TiIrO4 in Cmmm, #65
functional: SevenNet-l3i5 (machine-learned potential)
lowest optical phonon at the zone centre (negative if imaginary): 104.0 cm⁻¹

In5P2As3 in R3m, #160, (11-20)-oriented surface, 4.2 Å slab
functional: LDA
electron affinity: 3.72 eV

bcc In, As_In, sublattice concentration 1/32
functional: SevenNet-l3i5 (machine-learned potential)
substitution energy: 0.03 eV

Pt2Mo-type VNi2 in Immm, (001) surface, 7.5 Å film
functional: r²SCAN
density of states within about 0.2 eV of the Fermi level: 1.370 states/eV per atom

Pb2AlGa3O8 in P1, #1
functional: PBEsol
remark: doubtful
mean electron mass: 1.07 electron masses

TaNbCN in R3m, #160, Ta_Nb^0, supercell size: 28 atoms, reference: pure elements
functional: PET-OMat-S (machine-learned potential)
defect formation energy: -0.07 eV

GaS in R-3m, neutral F interstitial, under +2.4% of biaxial strain in the (0001) plane, 64-atom cell
functional: PBE+D3(BJ)
largest shift of a host atom: 0.733 Å

GeSi2N4 in R3m, #160, C_N (site 3 of 4), sublattice concentration 1/16
functional: PBE+D3
theoretical widest gap near the Fermi level: 1.664 eV
theoretical gap between filled and empty levels: 0.000 eV

AuLi3 in Fm-3m, #225, Ag_Au, sublattice concentration 1/8
functional: r²SCAN
density of states within about 0.4 eV of the Fermi level: 0.315 states/eV per atom

SbNiO3 in R3, Cl substituting for O (site 2 of 2), 1 in 24
functional: r²SCAN
net spin moment of the cell: 1 μB
largest spin moment on one atom: 1.618 μB

SnGe3Se2Te2 in Cm, #8, (010)-oriented surface, 10.3 Å slab
functional: PBEsol
mean distance to the nearest neighbour: 2.634 Å
distance between the film's outermost nuclei: 8.382 Å
shortest distance between two atoms: 2.419 Å

In2TeSe in R3m, neutral Se-on-Te antisite, 28-atom cell, from the pure elements
functional: r2SCAN+D3(BJ)
defect formation energy: -0.50 eV

WMo2, slab cut parallel to the (110) plane, ca. 9 Å thick, outermost molybdenum exchanged for niobium
functional: PBEsol
density of states within about 0.2 eV of the Fermi level: 0.781 states/eV per atom

rock-salt ScN in Fm-3m, neutral Sc vacancy, 32-atom cell
functional: HSEsol
remark: doubtful: the moment doesn't fit the electron count, so bands are partly filled on this k-mesh
theoretical widest gap near the Fermi level: 1.105 eV
theoretical gap between filled and empty levels: 0.000 eV
net spin moment of the cell: 0.750 μB
largest spin moment on one atom: 0.073 μB
lab value: undoped ScN (Fm-3m): band gap = 0.9 eV

Ti2CN in R-3m, #166, O_C, sublattice concentration 1/7
functional: PBEsol
substitution energy: -3.83 eV

Ge7C in P-43m, #215, V_C^0, 32 atoms/cell
functional: RPBE
density of states within about 0.4 eV of the Fermi level: 0.289 states/eV per atom

Sn2S3Se in P3m1, #156, ε_biaxial = +1%, strain plane (0001)
functional: HSEsol
theoretical widest gap near the Fermi level: 1.359 eV
theoretical gap between filled and empty levels: 1.359 eV

CdI2-type HfSe2, 2D sheet, 1 layer thick
functional: HSE06@PBE
theoretical band gap: 1.29 eV
lab value: HfSe2 (P-3m1): band gap = 1.13 eV (n-type)

Hf2Zr2TiN5 in C2/m, neutral N vacancy (next to 2 Hf, 1 Ti and 3 Zr), 30-atom cell
functional: r²SCAN
mean outward shift of the defect site's first shell of neighbours: 0.049 Å
largest shift of a host atom: 0.080 Å

HfZr3C2N2 in Cmmm, #65
functional: PBEsol
density of states within about 0.4 eV of the Fermi level: 0.255 states/eV per atom

Zn3Cd2S4Te in Imm2, #44
functional: AM05
energy of formation: -0.55 eV per atom

RhPb2 in I4/mcm, #140
functional: r²SCAN
volume: 22.3 Å³ per atom
lab value: volume = 21.64 Å³/atom (diffraction)

Nb3Te4 in P63/m, #176
functional: PBE
lattice constant a: 10.82 Å
lattice constant c: 3.657 Å
density: 7.067 g/cm³
mean distance to the nearest neighbour: 2.819 Å
shortest distance between two atoms: 2.803 Å
lab value: a = 10.671, c = 3.647 Å (X-ray powder diffraction)

Fe2CoNi in Pmma, #51, (100)-oriented surface, 7.0 Å slab
functional: MEAM (force field)
surface energy: 2.22 J/m²

In3TeSeS in P3m1, #156, (11-20)-oriented surface, 8.3 Å slab
functional: PBE
remark: doubtful: it includes the strain energy of another functional's geometry
surface energy: 0.17 J/m²

PtSTe, sheet
functional: r²SCAN
remark: doubtful
mean electron mass: 1.00 electron masses

Na2CoSnO4 in C2/m, #12, Sb_Co, sublattice concentration 1/4
functional: PBE
remark: doubtful
substitution energy: 0.81 eV

SnGe2CSi8 in C2, #5
functional: PET-OMAD-S (machine-learned potential)
bulk modulus: 90 GPa

HfNb3N4 in Imm2, #44, (100)-oriented surface, 4.5 Å slab
functional: PBE
surface energy: 2.38 J/m²

claudetite (As2O3) in P21/c, sheet, 2 layers
functional: PBE+D3(BJ)
ionization potential: 6.02 eV

GaAlAsP in Pmc21, #26
functional: WC
volume: 21.9 Å³ per atom

MgCdGa4O8 in F-43m, #216
functional: HSE06@PBE
theoretical band gap: 3.88 eV